Crystal & Symmetry & System & measured & Theory & Remark & Calculated lowest direct bandgap [eV] \\
\hline
ordered WS$_{0.25}$Se$_{1.75}$ & P3m1, No. 156 & (0001) in-plane biaxial strain of +2% & - & GFN1-xTB (tight binding) & - & 1.111 \\
SiO2 & P6222 & - & SiO2 (P42/mnm): optical gap 8.75 eV (single crystal, 290 K, optical absorption threshold) & RPBE+D3 & - & 6.169 \\
CdZnSSe & P3m1 & +2.4% biaxial strain in the (0001) plane & Cd0.5Zn0.5S0.5Se0.5 (wurtzite, P63mc): band gap 2.43 eV (film, 300 K, optical transmission) & HSE06@PBE & - & 1.971 \\
AlBNSb & P$\bar{6}$m2, No. 187 & - & - & PBE0 & - & 0.732 \\
Nb$_2$O$_5$ & P2/m, No. 10 & -3% strain applied along the [010] axis & unstrained Nb2O5 (orthorhombic, Pbam): band gap 3.5 eV & HSE06@PBE & - & 4.437 \\
anatase-type O$_2$Sn & - & (001) in-plane biaxial strain of +1.2% & unstrained O2Sn (P42/mnm): band gap 3.5 eV (approximate) & HSE06@PBE & - & 3.631 \\
C$_6$Si$_5$Sn & P3m1, No. 156 & - & - & HSE06@PBE & - & 3.558 \\
ordered SnS$_{0.5}$Se$_{0.5}$ & - & two-dimensional structure & - & DFT-PBE & doubtful: the k-points may have missed a band edge, or a crossing of bands & 1.107 \\